Computed values

Q: What does PBEsol give for Cu on the Au site (6-fold site) in Ni3Au3Te8 (R-3m) (site fraction 1/6)?
A: The ΔE_sub is -0.02 eV.

Q: What does r²SCAN+SOC give for Y3Sc2(11-20) (R-3m) (6.8-Å-thick slab)?
A: The computed VBM–CBM gap is 0.00 eV.

Task: estimate the r²SCAN result for La5Se4S(110) (I4/mmm) (12.0-Å-thick slab).
Answer: mean nearest-neighbor separation 2.961 Å, slab thickness between the outermost nuclei 9.504 Å and minimum distance between any two atoms 2.834 Å

Q: What does HSE06 give for hexagonal digallium trisulfide (remark: doubtful: it includes the strain energy of another functional's geometry)?
A: The ΔHf is -0.79 eV atom⁻¹.
Experiment gives Ga2S3 (Cc) a formation enthalpy of -516 kJ/mol (298 K, thermochemical tables).

Task: estimate the r²SCAN result for P on the N site (next to 5 Sc and 1 Ti) in Sc2TiN3 (I4/mmm) (site fraction 1/15).
Answer: density of states within about 0.4 eV of the Fermi energy 0.238 states/eV per atom

Task: estimate the MACE-MPA-0 (machine-learned potential) result for AgCu2Al (Pmmn).
Answer: ΔHf -0.09 eV atom⁻¹

Task: estimate the HSE06+D3 result for HfTiSnSe3S3 (Cm).
Answer: computed VBM–CBM gap 0.97 eV

Task: estimate the HSE06 result for CuAgZnZrSe4 (C2).
Answer: median ħω of optical transitions 4.710 eV

Task: estimate the HSE06 result for Ge5Si (P31m).
Answer: computed max. energy gap near EF 0.601 eV and computed energy of the lowest unoccupied state relative to the highest occupied state 0.601 eV

Task: estimate the HSE06 result for La2Cr4Si3GeC2 (I4mm).
Answer: density of states within about 0.4 eV of the Fermi energy 0.351 states/eV per atom, degree of spin polarisation around EF -1.28 % and largest on-site spin moment 1.882 μB

Q: What does HSE06+D3(BJ) give for Ag on the Hf site in CdI2-type hafnium(IV) telluride (site fraction 1/9)?
A: The ΔE_sub is 3.91 eV.

Task: estimate the PET-OMAD-S (machine-learned potential) result for neutral Sb on the Ge site (site 1 of 2) in Ge2Sb4SeTe7 (Pm) (relative to the pure elements, supercell of 28 atoms) (remark: doubtful: it includes the strain energy of another functional's geometry).
Answer: defect formation energy 0.01 eV

Task: estimate the LDA result for SrRh3Zn2 (P6/mmm).
Answer: density of states within about 0.4 eV of the Fermi energy 1.084 states/eV per atom

Task: estimate the HSE06 result for Sn on the Ti site in B2 TiRu (Pm-3m) (site fraction 1/16).
Answer: density of states within about 0.4 eV of the Fermi energy 0.122 states/eV per atom

Task: estimate the PBEsol result for Ga substituting for Al (7-fold site) in SrY2Ag2Al7 (R-3m) (1 in 28).
Answer: ΔE_sub -0.14 eV

Q: What does mBEEF give for the (001) surface of Ba2SnBi2 (Immm) (10.2 Å film)?
A: The density of states within about 0.2 eV of the Fermi energy is 0.608 states/eV per atom.